With r2SCAN, we obtain for IO3Rb (R3m) a single-crystal elastic constant C44 of 18.66 GPa, a longitudinal sound velocity vl (polycrystalline) of 3.292 km s⁻¹, a shear sound speed (polycrystalline) of 1.926 km s⁻¹ and a θD from elastic constants of 240.1 K. Calculations on CdGeSr (P-6m2) with PET-OMat-S (machine-learned potential) yield a single-crystal elastic constant C44 of 17.60 GPa, a VRH Poisson's ratio of 0.263, a longitudinal sound velocity vl (polycrystalline) of 3.586 km s⁻¹, a shear sound speed (polycrystalline) of 2.034 km s⁻¹ and a θD from elastic constants of 220.9 K. Calculations on ordered Nb0.5Ta0.5 (Pm-3m) with revPBE yield a single-crystal elastic constant C44 of 46.85 GPa, a VRH Poisson's ratio of 0.377, a longitudinal sound velocity vl (polycrystalline) of 4.509 km s⁻¹, a shear sound speed (polycrystalline) of 2.003 km s⁻¹ and a θD from elastic constants of 254.6 K. Measurements on Nb0.5Ta0.5 (alloy, Im-3m) find a Debye temperature of 239 K (calorimetric, T³ term of normal-state heat capacity). With PBEsol, we obtain for Pt a single-crystal elastic constant C44 of 74.83 GPa, a Drude plasma energy ħω_p averaged over directions of 8.895 eV, an orientation-averaged ρλ product of 3.456 10⁻¹⁶ Ω m², a VRH Poisson's ratio of 0.396, a longitudinal sound velocity vl (polycrystalline) of 4.171 km s⁻¹ and a shear sound speed (polycrystalline) of 1.735 km s⁻¹. In the lab, it shows a C44 of 76.5 GPa (fcc), a plasma energy of 5.1 eV, a Poisson's ratio of 0.39 (298 K), a longitudinal speed of sound of 3.96 km/s (298 K) and a transverse speed of sound of 1.67 km/s (298 K). Calculations on Al3AsP2 (I-4m2) with PET-MAD-S 1.6 (machine-learned potential) yield a single-crystal elastic constant C44 of 58.96 GPa, a VRH Poisson's ratio of 0.249, an empirically predicted hardness HV of 6.797 GPa, a longitudinal sound velocity vl (polycrystalline) of 6.902 km s⁻¹, a shear sound speed (polycrystalline) of 3.988 km s⁻¹ and a θD from elastic constants of 475.5 K. With PBEsol, we obtain for ordered GaP0.25As0.25Sb0.5 (I-42m) a single-crystal elastic constant C44 of 46.12 GPa, a VRH Poisson's ratio of 0.250, an empirically predicted hardness HV of 5.570 GPa, a longitudinal sound velocity vl (polycrystalline) of 4.589 km s⁻¹, a shear sound speed (polycrystalline) of 2.650 km s⁻¹ and a θD from elastic constants of 300.2 K. Calculations on TiW2 (P-3m1) with EAM (force field) yield a single-crystal elastic constant C44 of 80.73 GPa, a VRH Poisson's ratio of 0.285, a longitudinal sound velocity vl (polycrystalline) of 4.881 km s⁻¹, a shear sound speed (polycrystalline) of 2.675 km s⁻¹ and a θD from elastic constants of 347.8 K. Calculations on B2CLi2Y (I4/mmm) with PET-OMat-S (machine-learned potential) yield a single-crystal elastic constant C44 of 26.07 GPa and a VRH Poisson's ratio of 0.295. With PBEsol, we obtain for AlCu2Ni (F-43m) a single-crystal elastic constant C44 of 125.2 GPa, a Drude plasma energy ħω_p averaged over directions of 7.859 eV, an orientation-averaged ρλ product of 6.664 10⁻¹⁶ Ω m² and a VRH Poisson's ratio of 0.387. With PET-MAD-S 1.6 (machine-learned potential), we obtain for AsCsSn (P63mc) a single-crystal elastic constant C44 of 16.36 GPa, a VRH Poisson's ratio of 0.240, a longitudinal sound velocity vl (polycrystalline) of 2.898 km s⁻¹, a shear sound speed (polycrystalline) of 1.696 km s⁻¹ and a θD from elastic constants of 169.3 K. Calculations on gamma-TiAl (P4/mmm) (at 2 GPa) with PET-OMAD-S (machine-learned potential) yield a single-crystal elastic constant C44 of 115.6 GPa, a VRH Poisson's ratio of 0.264, a longitudinal sound velocity vl (polycrystalline) of 7.110 km s⁻¹, a shear sound speed (polycrystalline) of 4.025 km s⁻¹ and a θD from elastic constants of 534.6 K. As measured, TiAl (γ, P4/mmm) at ambient pressure has a Poisson's ratio of 0.238. With PBEsol, we obtain for half-Heusler GeNiZr a single-crystal elastic constant C44 of 85.48 GPa, a VRH Poisson's ratio of 0.262, a longitudinal sound velocity vl (polycrystalline) of 5.972 km s⁻¹, a shear sound speed (polycrystalline) of 3.393 km s⁻¹ and a θD from elastic constants of 441.7 K. With rev-vdW-DF2, we obtain for graphite (C) (P63/mmc) (+0.5% biaxial strain in the (0001) plane) a single-crystal elastic constant C44 of 8.61 GPa, a strain energy per atom of 1.393 meV per atom, an average of the two in-plane principal stresses (tension taken as positive) of 6.107 GPa and a VRH Poisson's ratio of 0.190. As measured, unstrained C (graphite, P63/mmc) has a C44 of 4.5 GPa and a Poisson's ratio of 0.31 (polycrystal, 298 K, isotropic graphite, extrapolated to zero porosity). With PET-OMAD-S (machine-learned potential), we obtain for O8Rb3V (I-42m) a single-crystal elastic constant C44 of 11.50 GPa, a VRH Poisson's ratio of 0.306, a longitudinal sound velocity vl (polycrystalline) of 3.738 km s⁻¹, a shear sound speed (polycrystalline) of 1.975 km s⁻¹ and a θD from elastic constants of 262.4 K. Calculations on LiRhIn2 (Fm-3m) with PBEsol yield a single-crystal elastic constant C44 of 72.44 GPa, a VRH Poisson's ratio of 0.322, a longitudinal sound velocity vl (polycrystalline) of 4.358 km s⁻¹, a shear sound speed (polycrystalline) of 2.233 km s⁻¹ and a θD from elastic constants of 292.0 K. Calculations on GeLuPd (P63mc) with MACE-MPA-0 (machine-learned potential) yield a single-crystal elastic constant C44 of 44.06 GPa, a VRH Poisson's ratio of 0.345, a longitudinal sound velocity vl (polycrystalline) of 4.010 km s⁻¹, a shear sound speed (polycrystalline) of 1.952 km s⁻¹ and a θD from elastic constants of 244.0 K. Calculations on GeMoSi (P4/nmm) with PET-OMat-S (machine-learned potential) yield a single-crystal elastic constant C44 of 140.1 GPa, a VRH Poisson's ratio of 0.186, a longitudinal sound velocity vl (polycrystalline) of 6.762 km s⁻¹, a shear sound speed (polycrystalline) of 4.199 km s⁻¹ and a θD from elastic constants of 565.4 K. Calculations on B20 OsSi with PBEsol yield a single-crystal elastic constant C44 of 158.7 GPa and a VRH Poisson's ratio of 0.340. With r2SCAN, we obtain for Mo3Ag (Pm-3m) a single-crystal elastic constant C44 of 159.6 GPa, a VRH Poisson's ratio of 0.327, a longitudinal sound velocity vl (polycrystalline) of 5.855 km s⁻¹, a shear sound speed (polycrystalline) of 2.970 km s⁻¹ and a θD from elastic constants of 395.9 K. With PET-OMat-S (machine-learned potential), we obtain for Al2C2Ca (P-3m1) a single-crystal elastic constant C44 of 101.3 GPa, a VRH Poisson's ratio of 0.163, a longitudinal sound velocity vl (polycrystalline) of 9.325 km s⁻¹, a shear sound speed (polycrystalline) of 5.916 km s⁻¹ and a θD from elastic constants of 820.9 K.